Within DFT-r2SCAN, hcp Mg (space group P63/mmc) (+1% biaxial strain in the (0001) plane) is found to have a lowest q = 0 optical phonon frequency ν_opt (minus sign if imaginary) of 135.3 cm-1, a phonon-limited basal-plane resistivity at 300 K of 4.457 micro-ohm cm, a phonon-limited resistivity along the c axis at 300 K of 4.011 micro-ohm cm, an electron-phonon coupling constant λ of 0.238 and an electron mean free path at 300 K of 26.02 nm. In the lab, unstrained Mg (P63/mmc) shows a resistivity of 3.94 μΩ cm (single crystal, along c, 300 K) and an electron–phonon coupling constant of 0.35 (empirical, from tunnelling, Tc and specific heat). In the lab, unstrained Mg (hexagonal, P63/mmc) shows a resistivity of 4.5 μΩ cm (single crystal, in the basal plane, 298 K).

ruthenium was studied in SCAN, where its average volume per atom equals 13 Å^3/atom. Experimentally, it has a volume of 13.55 Å³/atom (diffraction).

Within PBEsol+SOC, C3 Ti1 Zr2 (space group P-3m1) (remark: doubtful: it includes the strain energy of another functional's geometry) is found to have a formation energy of -0.9 eV atom⁻¹.

Within DFT-PBEsol, ordered ZnTe0.5Se0.5 (space group P-4m2) is found to have a bulk modulus B0 of 56 GPa.

Ag1 Al3 (space group I4/mmm) was studied in vdW-DF-cx, where its density of states within about 0.2 eV of the Fermi energy equals 0.326 states/eV per atom and its mean carrier speed at the Fermi energy equals 13.44 10⁵ m/s.

Within DFT-r2SCAN, B2 TaMo is found to have a room-temperature resistivity of 5 micro-ohm cm.

Within DFT-PBEsol, Ag1 Cu2 Ni1 (space group I4/mmm) is found to have a bulk modulus B0 of 166 GPa.

Within MACE-MPA-0 (machine-learned potential), Ni1 Ta3 (space group Pm-3m) is found to have an average volume per atom of 16 Å^3/atom.

magnesite (magnesium carbonate) was studied in DFT-PBEsol, where its Voigt–Reuss–Hill shear modulus equals 67.32 GPa, its Young's modulus (Voigt–Reuss–Hill average) equals 168.7 GPa, its elastic modulus C11 equals 257.6 GPa, its elastic modulus C12 equals 76.63 GPa, its elastic modulus C13 equals 60.98 GPa and its elastic modulus C33 equals 150.3 GPa. In the lab, it shows a shear modulus of 68 GPa (Voigt-Reuss-Hill average of ultrasonic constants), a Young's modulus of 169.7 GPa (magnesite), a C11 of 259 GPa (magnesite, 298 K), a C12 of 82.9 GPa (Brillouin spectroscopy), a C13 of 58.8 GPa (ultrasonic) and a C33 of 156 GPa (ultrasonic).

Within PET-MAD-S 1.6 (machine-learned potential), In1 N3 Sc1 Y1 (space group I4mm) is found to have an average volume per atom of 13 Å^3/atom.

Within DFT-PBEsol, TiTaC2 (space group R-3m) is found to have a resistivity–mean free path product in the basal plane of 9.506 10⁻¹⁶ Ω m² and a product of resistivity and electron mean free path along the c direction of 9.130 10⁻¹⁶ Ω m².

ordered In0.5Ga0.5N (space group P-4m2) (+2.4% strain applied along the [001] axis) was studied in PW91, where its E(ε) − E(0) equals 2.980 meV atom⁻¹ and its uniaxial stress (tension positive) equals 3.073 GPa.